Computed values

## Li3HfZr2Se6 (P-31m)
SCAN+rVV10 results
volume: 20 Å³ per atom

## MgTiZnGa (Pmmm, No. 47)
SCAN+rVV10 results
volume: 16 Å³ per atom

## Li2Te (P4/nmm)
PBEsol results
volume: 21 Å³ per atom
experiment: Li2Te (Fm-3m): volume 22.93 Å³/atom (diffraction)

## PtS₂Cl₂ (C2/m, No. 12)
LDA results
volume: 20 Å³ per atom